{"formula": "monoclinic Co2InBi", "sg": "P2_1", "case": "at 4 GPa", "xc": "PET-OMat-S (machine-learned potential)", "average volume per atom [Å³/atom]": 16.5}
{"formula": "Nb3Al5", "sg": "Pmmm", "case": "+0.75% biaxial strain in the (001) plane", "xc": "PBEsol", "average volume per atom [Å³/atom]": 16.2}
{"formula": "trigonal Al3PAs2", "sg": "P3m1", "case": "+0.5% biaxial strain in the (0001) plane", "xc": "PBE+D3(BJ)", "average volume per atom [Å³/atom]": 22.2}
{"formula": "rutile SnO2", "case": "+3% uniaxial strain along [001]", "expt.": "unstrained SnO2 (P42/mnm): volume = 11.91 Å³/atom (diffraction)", "xc": "SevenNet-0 (machine-learned potential)", "average volume per atom [Å³/atom]": 12.7}
{"formula": "marcasite FeTe2", "expt.": "volume = 21.44 Å³/atom (diffraction)", "xc": "LDA", "average volume per atom [Å³/atom]": 19.7}
{"formula": "alpha-Ti", "case": "-1% biaxial strain in the (0001) plane", "expt.": "unstrained Ti (P63/mmc): volume = 17.66 Å³/atom (diffraction)", "xc": "PBE", "average volume per atom [Å³/atom]": 17.1}
{"formula": "Ca2TeSe", "sg": "P4/nmm", "xc": "PBE+D3(BJ)", "average volume per atom [Å³/atom]": 28.4}
{"formula": "trigonal InBNSb", "sg": "P3m1", "case": "+2.4% biaxial strain in the (0001) plane", "xc": "LDA", "average volume per atom [Å³/atom]": 17.3}
{"formula": "monoclinic Hf2Zr3TiN6", "sg": "Cm", "case": "+1% biaxial strain in the (001) plane", "xc": "PBEsol", "average volume per atom [Å³/atom]": 11.4}
{"formula": "rhombohedral InGaNSb", "sg": "R3m", "case": "+0.8% biaxial strain in the (10-10) plane", "xc": "PBEsol", "average volume per atom [Å³/atom]": 22.0}
{"formula": "orthorhombic ZnSiO3", "sg": "Imm2", "case": "started as Cm", "expt.": "ZnSiO3 (C2/c): volume = 11.05 Å³/atom (diffraction)", "xc": "MACE-MPA-0 (machine-learned potential)", "average volume per atom [Å³/atom]": 9.2}
{"formula": "monoclinic Pb3Se2Te", "sg": "C2/m", "case": "C2/m order", "xc": "r2SCAN", "average volume per atom [Å³/atom]": 31.2}